rock-salt CaS, under biaxial strain of +2.4% in the (111) plane / GW (G0W0 from PBE) / theoretical Eg (direct) 5.018 eV [measured: unstrained CaS (NaCl structure, Fm-3m): smallest direct gap = 5.34 eV (2 K, at X)]
SnTiBa2O6 (No. 123) / r2SCANh / theoretical Eg (direct) 3.283 eV
FeAsCl (No. 31) / GW (G0W0 from PBE) / theoretical Eg (direct) 0.523 eV
ZrO2 (No. 137) / r²SCAN / theoretical Eg (direct) 4.710 eV [measured: ZrO2 (tetragonal, P42/nmc): smallest direct gap = 5.87 eV (film, nanostructure, 5 nm layers in Al2O3 nanolaminate, Al2O3 absorption subtracted, optical transmission and reflection)]
B1 NaBr, under biaxial strain of -1.2% in the (001) plane / GW (G0W0 from LDA) / theoretical Eg (direct) 6.520 eV [measured: unstrained NaBr (NaCl structure, Fm-3m): band gap = 7.5 eV (approximate value)]
ordered Mg0.5Zn0.5O (No. 156), uniaxial [0001] strain of -0.8% / HSE06@PBE / theoretical Eg (direct) 3.326 eV [measured: Mg0.5Zn0.5O (alloy, P63mc): band gap = 4.5 eV (film)]
ScInSi2O7 (No. 5) / HSE / theoretical Eg (direct) 5.243 eV
Au2CsBr3 (No. 63) / HSE06@PBE / theoretical Eg (direct) 2.382 eV
GeSiN2O (No. 4) / PBE0@PBE / theoretical Eg (direct) 5.932 eV
rock-salt SrS (Fm-3m) / GLLB-SC / theoretical Eg (direct) 5.455 eV [measured: smallest direct gap = 4.83 eV (NaCl type, single crystal, 2 K, direct gap at X point)]
Ta3SbO10 (No. 25), uniaxial [001] strain of +1.2% / GGA-PBEsol / theoretical Eg (direct) 1.831 eV
AlPS2Te2 (C2) / PBE+D3(BJ) / theoretical Eg (direct) 0.475 eV